Calculated properties

When BiI4Sb3Te4 [#156] is calculated with HSE06+D3(BJ), the average volume per atom is 34.2 Å3/atom.
We ran optB86b-vdW on BiSbSeTe2 [P2/m] and found that its average volume per atom is 31.8 Å3/atom.
When AgAu2Ga2La [#164] is calculated with MACE-MPA-0 (machine-learned potential), the average volume per atom is 20.9 Å3/atom.
When MgSSe2Zn2 [#119] is calculated with PBEsol, the average volume per atom is 22.4 Å3/atom.
We ran CHGNet 0.3.0 (machine-learned potential) on Cl5F3Pd2 [#8] (-2.4% (001) biaxial strain) and found that its average volume per atom is 20.8 Å3/atom.
When HfZr2Cu [P4/mmm] is calculated with PBEsol, the average volume per atom is 19.3 Å3/atom.
We ran r2SCAN+rVV10 on C54 TiSi2 [Fddd] and found that its average volume per atom is 13.9 Å3/atom. When TiSi2 (Fddd) is measured, the volume is 14.14 Å³/atom (diffraction).
We ran r2SCAN+SOC on TaCu2 [I4/mmm] and found that its average volume per atom is 13.7 Å3/atom.
When AlGaTe3 [#11] is calculated with r2SCAN+rVV10, the average volume per atom is 32.0 Å3/atom.
We ran r2SCAN on Pb3S4SeSn2 [#160] (+0.8% (0001) biaxial strain) and found that its average volume per atom is 26.5 Å3/atom.
When Ga5Hf3 [#47] is calculated with r2SCAN+SOC, the average volume per atom is 17.5 Å3/atom.
We ran vdW-DF3-opt2 on RhNiCuGa [F-43m] and found that its average volume per atom is 12.4 Å3/atom.
When S2Sb2Se [#166] (pressure: 4.5 GPa) is calculated with CHGNet 0.3.0+D3(BJ) (machine-learned potential) (remark: doubtful: it relaxed to a cell whose proportions differ from the given one's by over 8%), the average volume per atom is 21.7 Å3/atom.
When cubic perovskite Cl3MgRb is calculated with r2SCAN, the average volume per atom is 25.1 Å3/atom. As measured, Cl3MgRb (P63/mmc) has a volume of 25.54 Å³/atom (diffraction).
We ran r2SCAN on C40 Ge2Ta and found that its average volume per atom is 16.0 Å3/atom. Measurements on it find a volume of 15.79 Å³/atom (diffraction).
When MgPb5SSe5 [#10] is calculated with PBEsol, the average volume per atom is 26.7 Å3/atom.
When O5SrTeZn [#15] is calculated with PET-OMat-S (machine-learned potential), the average volume per atom is 14.2 Å3/atom.
When HgTe [#216] (-1% [111] uniaxial strain) is calculated with PBEsol, the average volume per atom is 34.3 Å3/atom. Experimentally, unstrained HgTe (F-43m) has a volume of 33.70 Å³/atom (diffraction).
We ran HSE06 on Al2NP [#156] (pressure: 5 GPa) and found that its average volume per atom is 14.3 Å3/atom.
When ordered Ga0.75Al0.25P0.25As0.75 [#25] (+1% (001) biaxial strain) is calculated with mBEEF (remark: doubtful: the cell may not be fully relaxed), the average volume per atom is 22.7 Å3/atom.
When Al2NiPt [#225] is calculated with BLYP, the average volume per atom is 14.2 Å3/atom.
We ran r2SCAN+rVV10 on InS [#12] and found that its average volume per atom is 26.4 Å3/atom. Experimentally, InS (Pnnm) has a volume of 23.29 Å³/atom (diffraction).
We ran PBEsol on OSb2Yb4 [#139] and found that its average volume per atom is 23.7 Å3/atom.
When AlCd2 [#65] is calculated with HISS, the average volume per atom is 20.4 Å3/atom.